DFT results

compound & space group & case & method & calculated E$_{g}$ [eV] & experiment \\
\hline
α-gallium nitride & - & - & PBE0 & 3.92 & band gap = 3.4 eV (wurtzite, at Γ) \\
Ti$_{2}$Ru$_{2}$C$_{3}$N & Cmmm & with the lattice vectors of Ti$_{2}$Nb$_{2}$C$_{3}$N & HSE12s & 0.00 & - \\
K2NiF4-type dicalcium silicate & I4/mmm & - & DD-RSH-CAM & 8.17 & - \\
Ge2Sb2O & Cmc21 & - & HSE & 0.49 & - \\
MgZn & Cmcm & - & r²SCAN & 0.00 & MgZn (oP4 (AuCd type), Pmma): band gap = 0 eV (a metal, no gap) \\
chalcopyrite zinc silicon nitride & - & - & r2SCAN50 & 7.56 & - \\
m-gallium telluride & - & uniaxial ε_[010] = +4.5%, ε$_{⊥}$ = 0 & HSEsol & 1.28 & unstrained GaTe (layered, C2/m): band gap = 1.8 eV (0 K) \\
stannite Cu2CdGeSe4 & I-42m & +1.6% uniaxial strain along [100], other dimensions held & HSE & 0.81 & unstrained Cu2CdGeSe4 (I-42m): band gap = 1.29 eV (300 K) \\